First-principles data

[r2SCAN meta-GGA] Cu2ZnSiS4 in Pmn21, at 10 GPa: static permittivity = 8.5
[r2SCAN meta-GGA] ordered Mg₀.₂₅Zn₀.₇₅S₀.₅Se₀.₅ in R3m, -0.5% uniaxial strain along [0001]: static permittivity = 8.5
[r2SCAN meta-GGA] PdCaSb₂O₆ in R3 (remark: doubtful: this method may have relaxed the cell to another structure than the given one): static permittivity = 10.2
[r2SCAN meta-GGA] ordered Cs₀.₅K₀.₅HO in P1: static permittivity = 8.4
[DFT (PBEsol)] SiCN₂ in Pmn2₁: static permittivity = 8.4
[DFT (PBEsol)] Al₂TeSe₄ in I4/m, -3% uniaxial strain along [110]: static permittivity = 17.3
[DFT (PBEsol)] AlYLi₂O₄ in I4̄2m: static permittivity = 12.7
[r2SCAN meta-GGA] ordered Sr₂AsBr₀.₅I₀.₅ in R3̄m: static permittivity = 11.2
[SOGGA] thiogallate-type cadmium aluminum selenide: static permittivity = 9.3
[DFT (PBEsol)] GaMg₂AgSe₄ in I4̄2m: static permittivity = 9.0
[DFT (PBEsol)] Ag₃NO₃S in R3c: static permittivity = 8.3
[r2SCAN meta-GGA] LaLuCu2O2Se2 in P4mm, -1% biaxial strain in the (100) plane: static permittivity = 20.0
[SG4] CsRb2P in Fm-3m (remark: doubtful): static permittivity = 27.6
[DFT (PBEsol)] ZrLi₂Se₃ in C2/m (remark: doubtful): static permittivity = 29.1
[r2SCAN+D3(BJ)-ATM] BiNbBaO₆ in P312: static permittivity = 18.1
[DFT (PBEsol)] InGaAl3Sb5 in Imm2 (remark: doubtful): static permittivity = 15.7
[r2SCAN meta-GGA] gallium oxide in R3̄: static permittivity = 13.9 [lab value: Ga2O3 (β, C2/m): static permittivity = 10.2 (297 K, at 5 to 500 kHz)]
[DFT (PBEsol)] Mg₄GeSe₃S₂ in Cm (remark: doubtful): static permittivity = 52.9
[DFT (PBEsol)] Cs2GaCl5 in I4mm: static permittivity = 5.8
[r2SCAN meta-GGA] ScBiF₆ in R3̄ (remark: doubtful): static permittivity = 9.2
[r2SCAN meta-GGA] scheelite-type hafnium silicate in I4₁/a, -2.4% biaxial strain in the (110) plane: static permittivity = 13.7 [lab value: unstrained HfSiO4 (I41/amd): static permittivity = 9.71 (powder, LCR meter at 1 MHz)]
[DFT (PBEsol)] LiTaRuSn in F-43m: static permittivity = 38.7
[DFT (PBEsol)] TlRb₂NaF₆ in R3̄, -0.75% biaxial strain in the (0001) plane: static permittivity = 10.3
[DFT (PBEsol)] ordered Hf₀.₅Zr₀.₅O₂ in P4̄m2, 1 + 1 superlattice (remark: doubtful: two programs disagree under PBEsol): static permittivity = 62.1 [lab value: Hf0.5Zr0.5O2 (alloy, Pca21): static permittivity = 36 (10 nm film, 1 kHz, zero bias, oxygen-rich (10 s ozone dose), ferroelectric, small-signal capacitance)]